Simulation summary

Formula & Space group & System & Method & Remark & Calculated band gap [eV] & measured \\
\hline
CdCl2 & R-3m & +2% biaxial strain in the (0001) plane & GW (G0W0@PBE) & - & 5.16 & unstrained CdCl2 (R-3m): band gap 6.4 eV (single crystal, near-normal-incidence reflectance) \\
ScAlN2 & R3m & on the lattice of GaAlN2 & LAK & - & 3.66 & - \\
SiSn & #186 & - & GW (G0W0@PBE) & - & 0.59 & - \\
Al4P2AsSb & Pmm2 & -1.5% uniaxial strain along [001] & PBE0@PBE & - & 1.86 & - \\
rubidium bromide & #221 & - & r²SCAN & - & 5.15 & RbBr (rock salt, Fm-3m): band gap 7.2 eV (mostly low-temperature values) \\
Ga3AlAs4 & #156 & - & HSE06@PBE & - & 1.38 & Ga0.75Al0.25As (alloy, F-43m): band gap 1.81 eV (film, 300 K, direct, reflectivity) \\
CdPbPF & #187 & - & LDA & - & 0.00 & - \\
Zn2Hg2Se3Te & #6 & +2.4% strain along the [100] axis, no transverse cell relaxation & PBE+D3(BJ) & - & 0.00 & - \\
CaTi2O5 & #59 & - & HSE06 & - & 4.70 & - \\
WPtS4 & #187 & +2% isotropic strain within the (0001) plane & GFN1-xTB (tight binding) & - & 0.00 & - \\
YGaN2 & #115 & - & GW (G0W0@PBE) & - & 1.02 & - \\
MgGaAlO4 & #74 & -1.5% isotropic strain within the (001) plane & HSE06@PBE & - & 5.86 & - \\
TiZrCN & #160 & - & rev-vdW-DF2 & - & 0.00 & - \\
MgZnO2 & Pmmn & +3.6% uniaxial strain along [001], other dimensions held & r2SCAN+rVV10 & - & 2.45 & Mg0.5Zn0.5O (alloy): band gap 4.5 eV (film, metastable solid solution) \\
PtTe & #166 & -3.6% biaxial strain parallel to (10-10), zero out-of-plane strain & optB88-vdW & - & 0.00 & unstrained PtTe (R-3m): band gap 0 eV (a metal, no gap) \\
Mg2Zn3O5 & #160 & at 4 GPa & mBJ & - & 3.13 & Zn0.6Mg0.4O (alloy, wurtzite, P63mc): optical gap 4.35 eV (film, 298 K, approximate, excitonic absorption edge, barrier layers, optical transmittance) \\
TeMoO6 & #87 & - & PW91 & - & 0.76 & - \\
wurtzite indium mononitride & - & - & PBEsol0 & - & 1.17 & band gap 0.69 eV (wurtzite, 0 K) \\
h-boron nitride & #194 & -1% isotropic strain within the (0001) plane & GW (G0W0@PBE) & - & 5.01 & unstrained BN (h-BN, P63/mmc): band gap 5.9 eV (approximate) \\
Sr2H2ClBr & #99 & - & GGA-PBEsol & - & 3.67 & - \\
thallium cadmium trichloride & #221 & - & r2SCAN0 & - & 4.42 & - \\
Cs2CuSbF6 & P4/mmm & - & GGA-PBEsol & doubtful: the gap is so narrow that the bands may be crossed or inverted & 0.04 & - \\
Pt3RuGeSi3 & Pm & at 16 GPa & r²SCAN & - & 0.00 & - \\
Ga3PAs2 & #156 & [0001], [1-100] shear strain component = +2.25% & GW (G0W0@LDA) & - & 0.86 & - \\